First-principles data

revTPSS run on monoclinic Ti₄Nb₄Si₅Ge₃ (Pm), -0.75% uniaxial strain along [100] finished: theoretical band gap = 0.00 eV
LDA run on La2NAs (P3m1) finished: theoretical band gap = 0.68 eV
HSE06@PBE run on rhombohedral Li₂TaNbO₆ (R3̄) finished: theoretical band gap = 4.82 eV
PBE0 run on cubic TiSiO₄ (F4̄3m) finished: theoretical band gap = 6.53 eV
PBE run on orthorhombic BiTaO₄ (Cmmm) finished: theoretical band gap = 1.95 eV; vs experiment: BiTaO4 (phase not stated): band gap 2.7 eV
LDA run on Sn3Ge5Si4 (P3m1) finished: theoretical band gap = 0.00 eV
r2SCAN run on tetragonal Fe₆GeSi (P4/mmm), +1% biaxial strain in the (001) plane finished: theoretical band gap = 0.00 eV
RPBE run on orthorhombic MgZn₂Se₃ (Imm2), +4.5% uniaxial strain along [001] finished: theoretical band gap = 1.47 eV
PW91 run on trigonal PtNi₃Cu₂Al₄ (P3m1), +0.5% biaxial strain in the (10-10) plane finished: theoretical band gap = 0.00 eV
LDA run on SnSe, atomically thin sheet finished: theoretical band gap = 2.17 eV
PBEsol run on trigonal Ga₂AlN₃ (P3m1) finished: theoretical band gap = 2.34 eV; vs experiment: Ga2AlN3 (alloy, P63mc): band gap 4.09 eV (film, photoluminescence peak)
PBE run on tetragonal Mn₂ZnAl (P4/mmm), +1.6% uniaxial strain along [001] finished: theoretical band gap = 0.00 eV
PBE0 run on trigonal Hg₃SSeTe (P3m1) (remark: doubtful: the k-mesh, or the interpolation on it, may be too coarse) finished: theoretical band gap = 0.67 eV
HSE06 run on HfVS₄, atomically thin sheet finished: theoretical band gap = 0.00 eV
HSE06@PBE run on monoclinic Ag₂Al₂SeS₃ (C2), +3% biaxial strain in the (001) plane finished: theoretical band gap = 2.71 eV
r2SCAN run on β-tin-type InSb (I-4m2), +1% biaxial strain in the (001) plane finished: theoretical band gap = 0.00 eV; vs experiment: unstrained InSb (F-43m): band gap 0.17 eV (298 K, direct)